Simulation summary

* ZrNiCuAl (F-43m, #216), +1.5% biaxial strain parallel to (001): MACE-MPA-0 (machine-learned potential) (remark: without LO-TO splitting) highest-frequency Γ mode without LO–TO splitting 272 1/cm
* Ga2AlNP2 (P3m1, #156): r²SCAN (remark: without LO-TO splitting) highest-frequency Γ mode without LO–TO splitting 696 1/cm
* Ca3MgCu2 (P4/mmm, #123), -0.5% biaxial strain parallel to (100): HSE (remark: without LO-TO splitting) highest-frequency Γ mode without LO–TO splitting 198 1/cm
* TaRu5Al4 (P4/mmm, #123): PET-OMat-S (machine-learned potential) (remark: without LO-TO splitting) highest-frequency Γ mode without LO–TO splitting 344 1/cm
* BaSrGa4O8 (P-31m): MACE-MPA-0 (machine-learned potential) (remark: without LO-TO splitting) highest-frequency Γ mode without LO–TO splitting 784 1/cm
* B19 MoIr (Pmma), -1% uniaxial strain along [001]: GGA-PBEsol (remark: without LO-TO splitting) highest-frequency Γ mode without LO–TO splitting 234 1/cm
* Sc3Sb2Se (Immm): GGA-PBEsol (remark: without LO-TO splitting) highest-frequency Γ mode without LO–TO splitting 250 1/cm
* InAu2AsS4 (P1, #1), 2 GPa: r²SCAN (remark: without LO-TO splitting) highest-frequency Γ mode without LO–TO splitting 371 1/cm
* NiAg2In (I4/mmm, #139): r²SCAN (remark: without LO-TO splitting) highest-frequency Γ mode without LO–TO splitting 173 1/cm
* LaPdAg2 (R3m, #160), at the lattice parameters of LaPdCu2: SevenNet-l3i5 (machine-learned potential) (remark: without LO-TO splitting) highest-frequency Γ mode without LO–TO splitting 226 1/cm
* TiTa3Si2 (Fmm2, #42), +1.5% biaxial strain parallel to (001), zero out-of-plane strain: PET-OMat-S (machine-learned potential) (remark: without LO-TO splitting) highest-frequency Γ mode without LO–TO splitting 389 1/cm
* Ge2BiGaTe5 (Cm, #8): r²SCAN (remark: without LO-TO splitting) highest-frequency Γ mode without LO–TO splitting 208 1/cm
* MgSiO3 post-perovskite (Cmcm, #63): HSE (remark: without LO-TO splitting) highest-frequency Γ mode without LO–TO splitting 837 1/cm [experiment: MgSiO3 (R-3): highest zone-centre phonon 802 cm⁻¹ (powder, 293 K, Raman spectroscopy)]
* Hf4CN3 (Pmmm, #47): PET-OMAD-S (machine-learned potential) (remark: without LO-TO splitting) highest-frequency Γ mode without LO–TO splitting 629 1/cm
* BaLa2SnO6 (R3, #146): GGA-PBEsol (remark: without LO-TO splitting) highest-frequency Γ mode without LO–TO splitting 555 1/cm
* LaYAuZn (F-43m, #216): PET-OMat-S (machine-learned potential) (remark: without LO-TO splitting) highest-frequency Γ mode without LO–TO splitting 124 1/cm
* TiSnS4 (P3m1, #156), -2% biaxial strain parallel to (0001): rVV10 (remark: without LO-TO splitting) highest-frequency Γ mode without LO–TO splitting 364 1/cm
* CaAuLi (Imm2, #44), at the lattice parameters of CaAuAg: GGA-PBEsol (remark: without LO-TO splitting) highest-frequency Γ mode without LO–TO splitting 348 1/cm
* LaScPt2 (Amm2, #38): r²SCAN (remark: without LO-TO splitting) highest-frequency Γ mode without LO–TO splitting 177 1/cm
* NbRh2Cu (P4/mmm, #123): GGA-PBEsol (remark: without LO-TO splitting) highest-frequency Γ mode without LO–TO splitting 232 1/cm
* FeGa (Cmcm, #63): GGA-PBEsol (remark: not the ground state; without LO-TO splitting) highest-frequency Γ mode without LO–TO splitting 294 1/cm
* epsilon-Mn4N, 12 GPa: r²SCAN (remark: doubtful; without LO-TO splitting) highest-frequency Γ mode without LO–TO splitting 601 1/cm
* IrIn6 (P4/mmm, #123): r²SCAN (remark: without LO-TO splitting) highest-frequency Γ mode without LO–TO splitting 158 1/cm
* Si4GeSn3 (P2, #3), ε = +2.4% along [001], all other strain components zero: GFN1-xTB (tight binding) (remark: without LO-TO splitting) highest-frequency Γ mode without LO–TO splitting 435 1/cm